With DFT-r2SCAN, we obtain for Sc3AgGa5 [P-62m] a near-Fermi-level density of states (DOS, window half-width ≈ 0.2 eV) of 0.421 states/eV per atom. Calculations on tetragonal ordered Sc0.25Ga0.5Al0.25N [P-4m2] ((110)-plane biaxial strain: -2%) with DFT-HSE06 yield a theoretical minimum direct band gap of 3.861 eV. With optB88-vdW, we obtain for AgCuV2O4 [P-6m2] (remark: doubtful: it includes the strain energy of another functional's geometry) a ΔEf of -1.8 eV atom⁻¹. With DFT-HSE06, we obtain for monoclinic Rb2LaBiTeS3 [Pm] a ΔEf of -1.4 eV atom⁻¹. Calculations on orthorhombic Bi2OS2 [Ibam] with DFT-HSE06 yield a theoretical minimum direct band gap of 2.283 eV. In the lab, Bi2OS2 (P4/nmm) shows an optical gap of 0.99 eV (from a Tauc plot that assumes a direct transition, at an unstated temperature, by diffuse reflectance, on a powder). Calculations on triclinic AgTeO [P1] ((001)-plane biaxial strain: -1%) with DFT-PBEsol (remark: doubtful) yield a mean high-frequency relative permittivity of 11.51 and a mean long-wavelength refractive index of 3.393. With vdW-DF-C09, we obtain for tetragonal intermetallic Ti3MoWAl [I4/mmm] a near-Fermi-level density of states (DOS, window half-width ≈ 0.4 eV) of 1.015 states/eV per atom. Calculations on tetragonal FeNi4Ge3 (iron nickel germanide) [P4/mmm] with DFT-r2SCAN yield a volume of 12 Å^3/atom. Calculations on monoclinic ordered Si0.25Ge0.75N [Pm] with PET-OMat-S (machine-learned potential) yield a ΔEf of -0.2 eV atom⁻¹. Calculations on AlIn3S2Se4 [P1] with DFT-r2SCAN yield a ΔEf of -0.8 eV atom⁻¹. Calculations on quartz-type GeO2 ((0001)-plane biaxial strain: +1.5%) with DFT-r2SCAN yield an energy difference ΔE with respect to the unstrained lattice of 1.391 meV/atom and a half-trace of the in-plane stress tensor (compression negative) of 1.074 GPa. With DFT-r2SCAN, we obtain for trigonal ordered Zr1.5Ti0.5BiAs [P3m1] a mass density of 8.272 g/cm^3, a mean NN distance of 2.726 angstrom, a unit cell dimension a of 3.922 angstrom, a unit-cell parameter c of 13.40 angstrom and an average distance from the As site to its 6 nearest neighbors of 2.654 angstrom.